{"formula": "Cd5S3Se2", "sg": "C2", "case": "neutral S vacancy (site 2 of 2), 30-atom cell", "xc": "DFT (r2SCAN)", "calculated largest energy gap near the Fermi level [eV]": 1.839, "calculated highest occupied to lowest unoccupied eigenvalue gap [eV]": 1.839}
{"formula": "AgCd₂GaTe₄", "sg": "I4̄2m", "case": "Sn atom occupying a Ga lattice site, substituted fraction x = 1/4", "xc": "mTASK", "calculated largest energy gap near the Fermi level [eV]": 0.794, "calculated highest occupied to lowest unoccupied eigenvalue gap [eV]": 0.000}
{"formula": "O₂Si", "sg": "R3̄", "case": "Ga atom occupying a Si lattice site, substituted fraction x = 1/12", "experimental value": "undoped O2Si (phase not stated): band gap = 9.0 eV (indirect)", "xc": "r2SCAN+rVV10", "calculated largest energy gap near the Fermi level [eV]": 5.385, "calculated highest occupied to lowest unoccupied eigenvalue gap [eV]": 0.544}
{"formula": "GeO₆Sr₂Zr", "sg": "Fm3̄m", "case": "Sn atom occupying a Ge lattice site, substituted fraction x = 1/4", "xc": "hybrid DFT (HSE06)", "calculated largest energy gap near the Fermi level [eV]": 5.985, "calculated highest occupied to lowest unoccupied eigenvalue gap [eV]": 5.985}
{"formula": "wurtz-stannite Cu₂S₄SiZn", "case": "I atom occupying a S lattice site (site 2 of 3), substituted fraction x = 1/16", "experimental value": "undoped Cu2S4SiZn (orthorhombic, wurtzite-derived, Pmn21): band gap = 3.04 eV", "xc": "DFT-PBEsol", "calculated largest energy gap near the Fermi level [eV]": 0.947, "calculated highest occupied to lowest unoccupied eigenvalue gap [eV]": 0.000}
{"formula": "Cd₅CuSTe₆Zn", "sg": "P1", "case": "widely separated impurity pair", "xc": "DFT-PBEsol", "calculated largest energy gap near the Fermi level [eV]": 0.495, "calculated highest occupied to lowest unoccupied eigenvalue gap [eV]": 0.000}
{"formula": "orthorhombic CaGeO₃ perovskite", "xc": "B1WC", "calculated largest energy gap near the Fermi level [eV]": 3.726, "calculated highest occupied to lowest unoccupied eigenvalue gap [eV]": 3.726}
{"formula": "HINa₂S", "sg": "P2₁/m", "case": "Cl atom occupying a S lattice site, substituted fraction x = 1/8", "xc": "DFT (LDA)", "remark": "doubtful", "calculated largest energy gap near the Fermi level [eV]": 1.187}
{"formula": "Al₃Ga₅S₄Se₄", "sg": "P3m1", "case": "P atom occupying a S lattice site (site 1 of 4), substituted fraction x = 1/12", "xc": "r2SCAN+D3(BJ)", "calculated largest energy gap near the Fermi level [eV]": 0.673, "calculated highest occupied to lowest unoccupied eigenvalue gap [eV]": 0.000}
{"formula": "Cd₃HgSe₂Te₂", "sg": "Pm", "case": "Sb atom occupying a Se lattice site (next to 3 Cd and 1 Hg), substituted fraction x = 1/8", "xc": "r2SCANh", "remark": "doubtful: the cell isn't fully relaxed", "calculated largest energy gap near the Fermi level [eV]": 0.255, "calculated highest occupied to lowest unoccupied eigenvalue gap [eV]": 0.000, "cell spin magnetic moment [Bohr magnetons]": 0.500, "max. atomic spin moment ms [Bohr magnetons]": 0.104}
{"formula": "ClLaO₂Pb", "sg": "P2₁/m", "xc": "hybrid DFT (HSE06)", "calculated largest energy gap near the Fermi level [eV]": 4.250, "calculated highest occupied to lowest unoccupied eigenvalue gap [eV]": 4.250}
{"formula": "3R β-CCuNS", "sg": "R3m", "experimental value": "band gap = 3.6 eV (beta, hexagonal (rhombohedral), powder, UV-visible absorption)", "xc": "DD-RSH-CAM", "calculated largest energy gap near the Fermi level [eV]": 4.461, "calculated highest occupied to lowest unoccupied eigenvalue gap [eV]": 4.461}